Computed values

CaCdCu4O6 in Pmm2; WC; density of states within about 0.4 eV of the Fermi level 0.293 states/eV per atom
FePtPdCu in F-43m, no. 216; r2SCAN; density of states within about 0.2 eV of the Fermi level 0.569 states/eV per atom; mean Fermi velocity 4.125 10⁵ m/s; spin polarisation near the Fermi level -61.94 %; largest spin moment on one atom 3.465 μB
Fe2B in I4/mcm, no. 140, biaxially strained by -1.2% in the (001) plane; PBEsol; density of states within about 0.2 eV of the Fermi level 0.842 states/eV per atom; spin polarisation near the Fermi level -11.11 %; largest spin moment on one atom 1.633 μB; magnetocrystalline anisotropy (positive for an easy axis) 0.062 meV/atom; magnetocrystalline anisotropy per volume (positive for an easy axis) 1.169 MJ/m³; orbital moment of the most magnetic element 0.037 μB; vs expt.: unstrained Fe2B (tetragonal CuAl2-type, I4/mcm): ordered moment = 1.9 μB (for Fe); unstrained Fe2B (tetragonal, I4/mcm): magnetic anisotropy constant = -0.43 MJ/m³ (293 K)
ordered VS0.8Se1.2 in P3m1, no. 156; r²SCAN+D3(BJ); formation energy -0.90 eV per atom
Mg3AuAg2 in P4/mmm, no. 123; LDA; theoretical band gap 0.00 eV
KB6 in Pm-3m, no. 221; r²SCAN+D3(BJ); theoretical band gap 0.00 eV
L10 NiFe in P4/mmm; MACE-MPA-0 (machine-learned potential); volume 11.4 Å³ per atom; vs expt.: volume = 11.49 Å³/atom (diffraction)
LuCrRh6 in P4/mmm; PBEsol; formation energy -0.32 eV per atom
ordered Y2Se0.5Te2.5 in C2/m, no. 12; r²SCAN-L (remark: doubtful: it includes the strain energy of another functional's geometry); formation energy -1.60 eV per atom
Cu4Lu4Se7S in Imm2; PET-MAD-S 1.6 (machine-learned potential); lowest optical phonon at the zone centre (negative if imaginary) -28.62 cm⁻¹
Ca2Rh in Fm-3m; PET-OMat-S (machine-learned potential); formation energy -0.23 eV per atom
YPt2Ge2 in P4/nmm, at 6 GPa; PBEsol; density of states within about 0.2 eV of the Fermi level 0.485 states/eV per atom
ordered Ga0.2Al0.8As0.8Sb0.2 in Imm2, no. 44, biaxially strained by -1.5% in the (001) plane; HSE06; longest distance from As to its first shell of neighbours 2.463 Å; strain normal to the (001) plane 1.434 %
C10H6Br6N2O2 in P-1; r²SCAN+D3(BJ) (remark: doubtful: it includes the strain energy of another functional's geometry); formation energy -0.20 eV per atom
Li6TaBiO8 in Fmm2; HSE06; volume 9.7 Å³ per atom
C10H6S2 in P-1, no. 2; SCC-DFTB+LJ (tight binding) (remark: doubtful); electron effective mass 7.24 electron masses
CaBr2 in Pnma, no. 62; HSEsol+SOC; theoretical band gap 5.76 eV
Ca2Pt4AgSb3 in P-4m2, no. 115; PBEsol; theoretical band gap 0.00 eV
CsCoCl3 in P6_3/mmc, no. 194; r2SCAN; largest spin moment on one atom 2.620 μB; vs expt.: ordered moment = 3.11 μB (for Co, extrapolated to 0 K, by neutron diffraction, on a single crystal)
BaNiF6 in R-3m, no. 166; LDA; hole mass (harmonic mean over directions) 4.517 m_e
Ir4HgGa3 in P4/mmm, no. 123; r2SCAN; density 16.52 g/cm³; mean distance to the nearest neighbour 2.641 Å; lattice constant a 4.209 Å; lattice constant c 6.688 Å; mean distance from the Hg site to its 8 nearest neighbours 2.789 Å
Mg2GeS4 in Fd-3m, no. 227; SevenNet-0 (machine-learned potential); bulk modulus 69 GPa
C5H8NO3PS in P21/c; LDA (remark: doubtful); hole mass (harmonic mean over directions) 4.693 m_e
In2CoNiBi2 in R3m, no. 160, constrained to the In2CoNiSb2 lattice; PBEsol+DMFT; largest lasting moment of a d shell in the paramagnet 0.138 μB; largest instantaneous moment of a d shell 1.338 μB; mass enhancement of the quasiparticles 1.234